Q: What does DFT (LDA) give for Ba4PTe2I in I4/mmm, #139?
A: The calculated band gap E_g is 0.93 eV.

Q: What does BEEF-vdW give for AlB4N5 in I-4, #82?
A: The incompressibility is 316 GPa.

Task: estimate the hybrid DFT (HSE06) result for NaCO3 in R-3c.
Answer: cell volume per atom 13.0 Å³ per atom

Q: What does BEEF-vdW give for MnSe2 in P63/mmc (remark: not the ground state)?
A: The cell volume per atom is 22.2 Å³ per atom.
As measured, MnSe2 (Pa-3) has a volume of 22.02 Å³/atom (diffraction).

Q: What does WC give for ZnInAlTe4 in I-4, #82?
A: The calculated direct gap E_g,dir is 1.034 eV.

Task: estimate the HISS result for AgAu5Cd2 in I4/mmm (on the lattice of AgAu5In2) (remark: doubtful: it relaxed to a cell whose proportions differ from the given one's by over 8%).
Answer: calculated band gap E_g 0.00 eV

Task: estimate the DFT (r2SCAN) result for YIn2AlN4 in I-4.
Answer: arithmetic mean of the Voigt and Reuss shear moduli 52.95 GPa, aggregate Young's modulus Y (VRH) 141.8 GPa, c11 186.8 GPa, c12 124.2 GPa and c13 126.8 GPa

Q: What does HSEsol give for ordered LaCuGe0.5Sn0.5 in P-6m2, #187?
A: The mean density of states in a window of roughly ±0.2 eV centred on E_F is 0.249 states/eV per atom.

Task: estimate the DFT (r2SCAN) result for chalcostibite CuSbS2 in Pnma (-0.8% uniaxial strain along [010]).
Answer: energy relative to the unstrained structure 0.352 meV/atom and σ_uniaxial (tensile > 0) -0.673 GPa

Q: What does PBEsol+D3(BJ) give for Cd2ZnSe3 in Imm2, #44?
A: The calculated band gap E_g is 0.57 eV.
Measurements on Cd2ZnSe3 (alloy, P63mc) find a band gap of 1.99 eV (295 K, photoluminescence).

Task: estimate the MS2 result for CaIr2As2 in I4/mmm, #139 (same cell size and shape as SrIr2As2).
Answer: mean density of states in a window of roughly ±0.2 eV centred on E_F 0.408 states/eV per atom

Q: What does MS-B86bl give for Fe3Pb in P6_3/mmc, #194?
A: The magnetization M is 1.92 Bohr magnetons per atom.

Task: estimate the DFT (LDA) result for HfPdCuGa2 in I-4m2.
Answer: cell volume per atom 15.2 Å³ per atom

Q: What does DFT-PBEsol give for ordered LiCl0.75Br0.25 in Pm-3m, #221 (+2.4% (001) biaxial strain, out-of-plane dimension fixed)?
A: The energy relative to the unstrained structure is 4.475 meV/atom and the half-trace of the in-plane stress tensor (compression negative) is 1.620 GPa.

Task: estimate the hybrid DFT (HSE06) result for Ca2ZnNi2 in Immm, #71 (same cell size and shape as Ca2MgNi2).
Answer: calculated band gap E_g 0.00 eV

Task: estimate the hybrid DFT (HSE06) result for W3V in Cmcm, #63.
Answer: calculated band gap E_g 0.00 eV

Task: estimate the DFT (r2SCAN) result for Rb2PdF3Cl in Amm2, #38 (same cell size and shape as K2PdF3Cl).
Answer: static relative permittivity 4.5

Q: What does PET-OMat-S (machine-learned potential) give for Cs2ZnSnTe4 in I-42m?
A: The arithmetic mean of the Voigt and Reuss shear moduli is 7.68 GPa, the aggregate Young's modulus Y (VRH) is 19.38 GPa, the c11 is 23.10 GPa, the c12 is 8.79 GPa, the c13 is 4.13 GPa and the c33 is 44.47 GPa.

Task: estimate the DFT (r2SCAN) result for Na3TeO4Cl in P-43m (remark: doubtful: two programs disagree under PBEsol).
Answer: electron band mass 0.56 m0

Task: estimate the GFN1-xTB (tight binding) result for Si2GeC in C2/m, #12.
Answer: cell volume per atom 16.5 Å³ per atom

Task: estimate the rVV10 result for ZrGaAl2 in I4/mmm, #139 (at 5 gigapascals).
Answer: mean density of states in a window of roughly ±0.2 eV centred on E_F 0.309 states/eV per atom and average v_F 6.672 10⁵ m/s

Task: estimate the hybrid DFT (HSE06) result for PbSi2CGe2 in P3m1, #156 (remark: without LO-TO splitting).
Answer: ω_max(Γ) 748 1/cm

Q: What does optB86b-vdW give for Ca2La4Sn2ON in I4/mmm (remark: doubtful: it includes the strain energy of another functional's geometry)?
A: The formation energy is -1.39 eV per atom.

Task: estimate the DFT (r2SCAN) result for ordered Zr0.5Ti0.5N in P4/mmm, #123.
Answer: room-temperature resistivity 25.7 μΩ cm